DFT results

According to DFT-PBEsol, Ca$_3$RhIn$_3$Ge$_2$ in #189 has a volume of 22 Å³/atom.

At the SevenNet-0 (machine-learned potential) level, La$_3$AuS$_6$ in #2 shows a volume of 26 Å³/atom.

According to rVV10, TiSnPt$_2$Se$_8$ in #8 has a volume of 24 Å³/atom.

At the DFT-r2SCAN level, BaCdSeSO$_8$ in #1 shows a volume of 14 Å³/atom.

According to DFT-r2SCAN, Au4Si in C2221 has a volume of 18 Å³/atom.

According to AM05, Mg2CdHgZn2Te6 in C2 has a volume of 33 Å³/atom.

At the DFT (LDA) level, Ba$_2$Au$_6$AgZn in #12 shows a volume of 24 Å³/atom.

According to DFT-HSE06, Al$_3$GaAs$_3$Sb in #8 has a volume of 24 Å³/atom.

According to DFT-PBEsol, Ag$_2$SiSe$_3$ in #36 has a volume of 24 Å³/atom.

According to DFT-PBEsol, Al3InGa2Te6 in Cm has a volume of 25 Å³/atom.

At the DFT-PBEsol level, GaB4As2P2Sb in P1 shows a volume of 15 Å³/atom.

According to rigid-ion Morse (force field), MgZn3O4 in Cmcm has a volume of 12 Å³/atom.

Experimentally, Y2O3 (Ia-3) has a volume of 14.90 Å³/atom (295 K, diffraction). At the MACE-MPA-0 (machine-learned potential) level, Gd2S3-type Y$_2$O$_3$ shows a volume of 13 Å³/atom.

At the DFT-PBEsol level, Nb$_2$CrFe$_3$ in #166 shows a volume of 13 Å³/atom.

At the DFT-r2SCAN level, Ag2CuSn in Pmmn shows a volume of 17 Å³/atom.

According to MS-B86bl, Hf$_2$Ru$_6$C in #225 has a volume of 14 Å³/atom.

According to DFT-HSE06, LaY$_2$B$_6$ in #166 has a volume of 13 Å³/atom.

At the rigid-ion Morse (force field) level, ZrSnO$_4$ in #88 shows a volume of 11 Å³/atom.

At the DFT-PBEsol level, Fe$_5$Co$_3$Pd$_2$ in #123 shows a volume of 12 Å³/atom.

As measured, Mn3Si (Fm-3m) has a volume of 11.71 Å³/atom (diffraction). According to DFT-PBEsol, Mn3Si in Fm-3m (remark: doubtful) has a volume of 11 Å³/atom.

At the DFT (LDA) level, BSeS in P-1 shows a volume of 21 Å³/atom.

According to DFT-r2SCAN, CaAuZn2 in P21/m has a volume of 19 Å³/atom.

At the DFT-r2SCAN level, W$_4$Mo$_3$ in #12 shows a volume of 16 Å³/atom.

At the DFT-HSE06 level, CsLiTeBr$_2$Cl$_4$ in #5 shows a volume of 36 Å³/atom.

According to DFT-r2SCAN, KAlSeTe in I212121 has a volume of 33 Å³/atom.

According to DFT-HSE06, Cs$_2$CaZn$_2$SeS$_3$ in #8 has a volume of 28 Å³/atom.

According to DFT-PBEsol, Ca$_4$YSe$_5$ in #139 has a volume of 25 Å³/atom.

At the MACE-MPA-0 (machine-learned potential) level, In$_6$Ga$_3$BP$_4$As$_6$ in #5 shows a volume of 25 Å³/atom.

As measured, VN (Fm-3m) has a volume of 8.79 Å³/atom (diffraction). At the LAK level, WC-type VN in #187 shows a volume of 9 Å³/atom.

According to DFT-r2SCAN, Hf2VTa2C5 in Cm has a volume of 11 Å³/atom.

According to HISS, Zr$_2$Fe$_8$Si$_3$Ge in #38 (remark: doubtful) has a volume of 14 Å³/atom.

At the MACE-MPA-0 (machine-learned potential) level, Mg$_4$Rh$_2$PtAu in #166 shows a volume of 16 Å³/atom.